First-principles data

Task: estimate the GGA-PBEsol result for InAlPSb in R3m (at 3 GPa).
Answer: second-order elastic constant C33 126.7 GPa, second-order elastic constant C44 24.63 GPa, Hill-averaged Poisson ratio 0.320, polycrystalline longitudinal sound velocity 4.865 km s⁻¹, vt (polycrystal) 2.501 km s⁻¹ and Debye characteristic temperature from elastic data 281.5 K

Task: estimate the r²SCAN+rVV10 result for SnPtS4 in P-3m1, No. 164.
Answer: second-order elastic constant C33 27.17 GPa, second-order elastic constant C44 12.21 GPa and Hill-averaged Poisson ratio 0.237

Q: What does rev-vdW-DF2 give for 1T-HfS2 in P-3m1, No. 164?
A: The second-order elastic constant C33 is 40.13 GPa, the second-order elastic constant C44 is 11.38 GPa and the Hill-averaged Poisson ratio is 0.213.

Task: estimate the GFN1-xTB (tight binding) result for 2H-MoSe2 (at p = 1 GPa) (remark: doubtful: it relaxed to a cell whose proportions differ from the given one's by over 8%).
Answer: second-order elastic constant C33 88.51 GPa and second-order elastic constant C44 7.66 GPa
In experiments on MoSe2 (P63/mmc) at ambient pressure, the C33 is 54.9 GPa (femtosecond pump-probe) and the C44 is 17.75 GPa (Raman spectroscopy).